First-principles data

Ga$_4$AsBi$_3$ (R3m) / HSE06 hybrid DFT / atomic volume 29.7 Å³ per atom
Ni$_2$AuPb (Fm$\bar{3}$m) / PBEsol+DMFT / maximum PM-phase persistent d-shell moment 0.089 μB / max. instantaneous d moment 0.955 μB / mass enhancement factor 1.474
ordered ZnGa$_{0.5}$Al$_{1.5}$O$_4$ (R$\bar{3}$m), +2.4% biaxial strain in the (0001) plane, other dimensions held / PET-MAD-S 1.6 (machine-learned potential) / strain energy 15.27 meV atom⁻¹ / mean in-plane stress (negative in compression) 10.08 GPa
BaOBr (C2/m) / rVV10 / lowest q = 0 optical phonon frequency ν$_{opt}$ (minus sign if imaginary) 57.63 cm-1
TaReSi (P-62m) / HSE06 hybrid DFT / calculated E$_{gap}$ 0.00 eV; vs measured: TaReSi (Ima2): band gap 0 eV (a metal, no gap)
CeCuGe (P6$_3$/mmc), +1.6% biaxial strain in the (0001) plane, other dimensions held / PET-OMat-S (machine-learned potential) / lowest q = 0 optical phonon frequency ν$_{opt}$ (minus sign if imaginary) 53.72 cm-1
CsKNaAs (P-3m1) / r2SCAN meta-GGA / enthalpy of formation -0.49 eV/atom
PtCuAl$_2$ (I$\bar{4}$m2) / MS-PBEl / atomic volume 13.7 Å³ per atom
RhPdNi2Ge2 (P4mm) / r2SCAN meta-GGA / atomic volume 13.2 Å³ per atom
orthorhombic FeS$_2$, +0.75% biaxial strain in the (001) plane / r2SCAN meta-GGA / lowest q = 0 optical phonon frequency ν$_{opt}$ (minus sign if imaginary) 209.6 cm-1 / directionally averaged lattice thermal conductivity κ$_L$ at 300 K 50.43 W/m-K / Tr(κ$_L$)/3 at 300 K with zero isotopic mass variance 54.56 W/m-K; vs measured: unstrained FeS2 (pyrite, Pa-3): thermal conductivity 37.9 W/(m K) (273 K)
ordered CuIn$_{0.5}$Ga$_{0.5}$O$_2$ (Pnnm) / TM / CBM effective mass 0.49 m_0
ordered Rb$_{0.8}$Na$_{0.2}$H (R$\bar{3}$m) / r2SCAN meta-GGA (remark: without LO-TO splitting) / highest-frequency Γ mode without LO–TO splitting 794 cm-1